Computed values

PET-OMat-S (machine-learned potential) predicts that monoclinic Na-Zn-Sn compound Na6ZnSn2 in C2/m, No. 12 has a volume of 29 Å³ per atom. When it is measured, the volume is 28.26 Å³/atom (293 K, diffraction).

GGA-PBEsol predicts that BiScO3 in Pnma (-1.5% uniaxial strain along [100]) has a lattice constant a of 5.754 Å, a lattice constant b of 8.036 Å, a lattice constant c of 5.567 Å, a density of 7.790 g/cm³, a mean distance to the nearest neighbour of 2.135 Å and a shortest distance from Sc to its first shell of neighbours of 2.101 Å.

GGA-PBEsol gives monoclinic scandium indium aluminum nitride (Sc2InAl3N6) in Cm, No. 8 (ε_biax = -1.5% in the (001) plane) a volume of 10 Å³ per atom.

GGA-PBEsol gives hexagonal hafnium(III) nitride in P6_3/mmc, No. 194 (initial structure: P63/mmc) a volume of 11 Å³ per atom. As measured, HfN (Fm-3m) has a volume of 11.53 Å³/atom (diffraction).

GGA-PBEsol gives orthorhombic AlGaNAs in Pmm2, No. 25 (constrained to the GaAlNP lattice) a density of states within about 0.2 eV of the Fermi level of 0.158 states/eV per atom and a mean Fermi velocity of 3.784 10⁵ m/s.

PET-OMAD-S+D3(BJ) (machine-learned potential) gives tetragonal magnesium cadmium zinc selenide (MgCd2ZnSe4) in I-4, No. 82 a formation energy of -0.7 eV per atom.

PET-OMat-S (machine-learned potential) gives rhombohedral magnesium zinc oxide (Mg2Zn3O5) in R3m, No. 160 a volume of 12 Å³ per atom.

SevenNet-0 (machine-learned potential) gives fergusonite yttrium orthoniobate ([001] axis strained uniaxially by +2.25%) a volume of 13 Å³ per atom. In experiments on unstrained YNbO4 (C2/c), the volume is 12.22 Å³/atom (diffraction).

GGA-PBE gives LaAlO3 in P63/mmc a volume of 14 Å³ per atom. Experimentally, LaAlO3 (Pm-3m) has a volume of 11.08 Å³/atom (diffraction).

GGA-PBEsol predicts that rock salt tin monophosphide has a bulk modulus of 83 GPa.

GGA-PBEsol gives a sheet of TaS2 (+1% biaxial strain in its plane) (remark: without LO-TO splitting) a highest zone-center phonon of 391 cm⁻¹.

rev-vdW-DF2 gives orthorhombic stannous selenide in Pnma, No. 62 a lattice constant a of 11.72 Å, a lattice constant b of 4.209 Å, a density of 6.000 g/cm³, a mean distance to the nearest neighbour of 2.777 Å and a shortest distance from Sn to another atom of 2.777 Å. In the lab, it shows a = 11.502, b = 4.153, c = 4.443 Å (alpha-SnSe, GeS type, orthorhombic Pnma, Pnma setting, powder x-ray diffraction, on the paper's own axes) and a density of 6.18 g/cm³ (theoretical (fully dense) density).

PBE+U predicts that Gd3CoGe2 in Pnma has a formation energy of -0.7 eV per atom.

rigid-ion Morse (force field) predicts that tetragonal barium zirconium titanium oxide (Ba3ZrTi2O9) in P4mm, No. 99 (remark: doubtful) has a volume of 14 Å³ per atom.

GGA-PBEsol gives palmierite-type Ba3Nb2O8 in R-3m (+5.4% shear strain between [0001] and [1-100]) a mean distance to the nearest neighbour of 2.024 Å, a shortest distance from O to its first shell of neighbours of 1.835 Å and a longest distance from O to its first shell of neighbours of 1.852 Å.

GGA-PBEsol gives trigonal NbHf5C2N4 in P-3m1, No. 164 a volume of 11 Å³ per atom.

vdW-DF-cx predicts that trigonal tungsten molybdenum chromium nitride (W2MoCrN4) in P-3m1, No. 164 (remark: doubtful: the average over energy may be far from the value at the Fermi level itself, and can even change the other way) has a density of states within about 0.2 eV of the Fermi level of 0.467 states/eV per atom.

GGA-PBE gives α-plumbous fluoride an electron effective mass of 0.87 electron masses.

PBE0@PBE gives tetragonal SnMg2SiN4 in I-4, No. 82 (ε_biax = +3% in the (001) plane) a calculated smallest direct gap of 4.187 eV.

GGA-PBE gives rhombohedral scandium lutetium aluminum oxide (Sc2LuAlO6) in R3, No. 146 a formation energy of -3.3 eV per atom.

GGA-PBE predicts that hexagonal Co-Ni-Cu compound CoNi4Cu5 in P-6m2, No. 187 has a magnetic moment of 0.2 μB per atom.

LDA gives WSeTe in P-6m2 a formation energy of -0.2 eV per atom.

MACE-MPA-0 (machine-learned potential) gives hexagonal scandium hafnium aluminum nitride (ScHf4AlN2) in P-6m2, No. 187 a bulk modulus of 130 GPa.

PET-MAD-S 1.6 (machine-learned potential) predicts that tetragonal CuSbN2 in I-42d, No. 122 has a formation energy of 0.5 eV per atom.

GGA-PBEsol predicts that orthorhombic rubidium gold oxide (RbAuO2) in Cmcm, No. 63 (ε_biax = +1.6% in the (001) plane) has a longest distance from Rb to its first shell of neighbours of 3.023 Å and a strain normal to the (001) plane of -0.398 %.

GGA-PBEsol gives tetragonal Au-Ag-In compound AuAg9In2 in P4/mmm, No. 123 (ε_biax = +2.4% in the (100) plane) (remark: doubtful) an energy relative to the unstrained cell of 6.455 meV/atom.

r²SCAN gives orthorhombic copper selenide (Cu3Se2) in Cmm2, No. 35 (ε_biax = -1.2% in the (001) plane) a density of states within about 0.2 eV of the Fermi level of 0.830 states/eV per atom, an energy relative to the unstrained cell of 1.113 meV/atom and a mean in-plane stress, positive in tension of -0.862 GPa.

MACE-MPA-0 (machine-learned potential) gives tetragonal lithium palladium hydride (Li2PdH4) in I4/mmm, No. 139 (ε_biax = +1.5% in the (001) plane) an energy relative to the unstrained cell of 1.141 meV/atom and a mean in-plane stress, positive in tension of 1.221 GPa.

GGA-PBE gives anatase titanium(IV) oxide in I4_1/amd, No. 141 a volume of 12 Å³ per atom. Experimentally, TiO2 (I41/amd) has a volume of 11.17 Å³/atom (diffraction).

GGA-PBEsol gives orthorhombic barium cadmium mercury sulfide (Ba2CdHgS4) in Pmn2_1, No. 31 a volume of 27 Å³ per atom.

GGA-PBEsol predicts that tetragonal calcium bismuth arsenide (Ca4BiAs) in I4mm, No. 107 (1.5 GPa) has a change in volume of -3.728 %.

GGA-PBE predicts that SiGe in P63/mmc has a mean Fermi velocity of 11.78 10⁵ m/s and an energy relative to the Pm structure of 320.2 meV/atom.